{"compound": "Ge₂O₆Sn", "space_group": "C2/c", "method": "PBE+D3(BJ)", "calculated smallest direct gap [eV]": 2.156}
{"compound": "(112̄0)-oriented Cd₂IP surface", "space_group": "R3m", "system": "4.3 Å thick film", "method": "HSE06@PBE", "calculated smallest direct gap [eV]": 3.235}
{"compound": "(112̄0)-oriented AlAs₃Ga₂ surface", "space_group": "P3m1", "system": "10.1 Å thick film", "method": "LDA", "calculated smallest direct gap [eV]": 1.121}
{"compound": "(001)-oriented Cd₂IP₃ surface", "space_group": "C2/c", "system": "3.7 Å thick film", "method": "SCAN", "calculated smallest direct gap [eV]": 1.730, "measured": "bulk Cd2IP3 (Cc): band gap = 1.83 eV"}
{"compound": "HgZnF4", "space_group": "Cmmm", "method": "PBE0@PBE", "calculated smallest direct gap [eV]": 4.354}
{"compound": "(100)-oriented ordered Si₀.₅Sn₀.₅ surface", "space_group": "Pmm2", "system": "14.9 Å layer with hydrogen surface passivation", "method": "HSE06", "calculated smallest direct gap [eV]": 1.320}
{"compound": "CdSn2O3", "space_group": "C2/m", "system": "(100) surface, 13.7 Å film", "method": "PBE0@PBE", "calculated smallest direct gap [eV]": 2.693}
{"compound": "(110)-oriented zinc-blende SZn surface", "space_group": "F4̄3m", "system": "9.5 Å thick film", "method": "HSE06@PBE", "calculated smallest direct gap [eV]": 3.549, "measured": "bulk SZn (F-43m): band gap = 3.7 eV (295 K, optical transmission)"}
{"compound": "(112̄0)-oriented Hg₃SSeTe surface", "space_group": "P3m1", "system": "4.5 Å thick film", "method": "PBE", "calculated smallest direct gap [eV]": 1.203}
{"compound": "SnPtS2Se2", "space_group": "C2/m", "system": "sheet, 3 layers", "method": "HSE06@PBE", "calculated smallest direct gap [eV]": 1.355}
{"compound": "monoclinic NaOH", "space_group": "P21/m", "method": "HSE06@PBE", "calculated smallest direct gap [eV]": 4.826}
{"compound": "Ga2TeSe", "space_group": "R3m", "system": "sheet, 3 layers", "method": "HSE06@PBE", "calculated smallest direct gap [eV]": 1.296, "measured": "GaTe0.5Se0.5 (alloy, monoclinic, C2/m): band gap = 1.8 eV (nanostructure, photoluminescence)"}